Calculated properties

[PBE] MgCu2 in Fd-3m: V/N = 14.6 A^3/atom [measured: volume = 14.42 Å³/atom (diffraction)]
[PBEsol] Ti2VCN2 in P3m1: bulk modulus B0 = 303 GPa
[PBEsol] hcp metallic silver in P6_3/mmc, -0.5% (0001) biaxial strain: out-of-plane strain normal to (0001) = 0.418 %
[r2SCAN+D3(BJ)-ATM] D022 vanadium trialuminide in I4/mmm, [110] axis strained by +4.5%, remaining dimensions unchanged (remark: doubtful): mean density of states in a window of roughly ±0.2 eV centred on EF = 0.168 states/eV per atom
[r2SCAN] B2 IrAl in Pm-3m: Fermi-surface average of vF = 4.228 10⁵ m/s, isotropically averaged Drude plasma energy = 4.330 eV, mean ρ0 × λ over crystal directions = 24.37 10⁻¹⁶ Ω m²
[PBEsol] fluorite-type PtSn2 in Fm-3m, [111] axis strained by +3%, remaining dimensions unchanged: mean density of states in a window of roughly ±0.2 eV centred on EF = 0.362 states/eV per atom, Fermi-surface average of vF = 8.665 10⁵ m/s, isotropically averaged Drude plasma energy = 5.890 eV, bare in-plane plasma frequency ωp,ab = 5.852 eV, Drude plasma energy ħω_p along the c axis = 5.965 eV, mean ρ0 × λ over crystal directions = 13.66 10⁻¹⁶ Ω m²
[PBEsol] PbGaSnH in P3m1 (remark: doubtful): mean density of states in a window of roughly ±0.2 eV centred on EF = 0.166 states/eV per atom
[PBEsol] rhombohedral tetraaluminium tricarbide, -1% (0001) biaxial strain: elastic stiffness c33 = 377.4 GPa, elastic stiffness c44 = 104.9 GPa, elastic strain energy = 3.348 meV atom⁻¹, average in-plane stress (tensile positive) = -4.551 GPa, νH = 0.229, longitudinal sound velocity vl (polycrystalline) = 10.48 km s⁻¹
[PBEsol] gamma-copper monobromide in F-43m, at 1 GPa (remark: without LO-TO splitting): top zone-centre optical mode = 153 cm-1 [measured: CuBr (F-43m) at ambient pressure: highest zone-centre phonon = 138 cm⁻¹ (single crystal, 80 K, Raman)]
[PET-OMAD-S (machine-learned potential)] chalcopyrite LiInTe2 in I-42d (remark: without LO-TO splitting): top zone-centre optical mode = 331 cm-1
[PET-OMAD-S (machine-learned potential)] ordered InP0.75As0.25 in I-42m (remark: without LO-TO splitting): top zone-centre optical mode = 327 cm-1
[PBEsol] D022-TiGa3, +1% biaxial (001) strain at constant perpendicular cell length: average nearest-neighbor distance ⟨dNN⟩ = 2.675 Å, shortest Ga–neighbor distance in the first coordination shell = 2.675 Å, distance from gallium to the furthest atom in its first coordination sphere = 2.878 Å
[PBEsol] AlBP2 in P-4m2, at the lattice parameters of GaBP2: effective mass of electrons = 0.41 m_0
[PBEsol] D022 VPt3 in I4/mmm: heat of formation = -0.47 eV atom⁻¹ [measured: formation enthalpy = -110 kJ/mol (direct synthesis calorimetry at 1473 K)]
[PBEsol] half-Heusler lithium magnesium nitride: νH = 0.176, longitudinal sound velocity vl (polycrystalline) = 9.371 km s⁻¹, polycrystalline shear wave velocity = 5.877 km s⁻¹, Debye temperature from elastic constants = 888.4 K
[PBE] CuAu-type In0.5Ga0.5P: heat of formation = -0.32 eV atom⁻¹
[PET-OMAD-S (machine-learned potential)] CsNa3I4 in Pm-3m: Voigt–Reuss–Hill shear modulus = 6.34 GPa, aggregate Young's modulus Y (VRH) = 16.30 GPa, max. Γ phonon freq. (computed cell) = 127.7 cm-1, νH = 0.285, longitudinal sound velocity vl (polycrystalline) = 2.430 km s⁻¹, polycrystalline shear wave velocity = 1.333 km s⁻¹
[PBEsol] altaite (lead monotelluride), at 1 GPa (remark: without LO-TO splitting): top zone-centre optical mode = 52 cm-1 [measured: PbTe (rocksalt, Fm-3m) at ambient pressure: highest zone-centre phonon = 25.81 cm⁻¹ (single crystal, 100 K, inelastic neutron scattering)]
[PBE] molybdenum monophosphide in P-6m2, at 4 GPa: mean density of states in a window of roughly ±0.2 eV centred on EF = 0.395 states/eV per atom, Fermi-surface average of vF = 6.137 10⁵ m/s
[PET-OMAD-S (machine-learned potential)] LaRh3B in Pm-3m: bulk modulus B0 = 162 GPa
[PBEsol] wurtzite beryllium telluride (remark: doubtful): effective mass of electrons = 0.35 m_0
[PET-OMat-S (machine-learned potential)] stishovite (silicon(IV) oxide) in P4_2/mnm: orientation-averaged phonon thermal conductivity at 300 K = 65.06 W m⁻¹ K⁻¹, lattice contribution to the thermal conductivity normal to the c axis at 300 K = 51.10 W m⁻¹ K⁻¹, κL,c(300 K) = 92.97 W m⁻¹ K⁻¹, direction-averaged lattice contribution to the thermal conductivity at 300 K with every element isotopically pure = 66.24 W m⁻¹ K⁻¹ [measured: thermal conductivity = 80 W/(m K) (single crystal, 295 K, time-domain thermoreflectance)]
[PET-OMat-S (machine-learned potential)] antifluorite disodium selenide in Fm-3m, -1% (110) biaxial strain: V/N = 26.5 A^3/atom [measured: unstrained Na2Se (Fm-3m): volume = 26.31 Å³/atom (diffraction)]
[r2SCAN] Ta2B in P-3m1: mean density of states in a window of roughly ±0.2 eV centred on EF = 0.690 states/eV per atom, Fermi-surface average of vF = 4.124 10⁵ m/s, isotropically averaged Drude plasma energy = 5.087 eV, bare in-plane plasma frequency ωp,ab = 5.395 eV, Drude plasma energy ħω_p along the c axis = 4.407 eV, mean ρ0 × λ over crystal directions = 8.850 10⁻¹⁶ Ω m²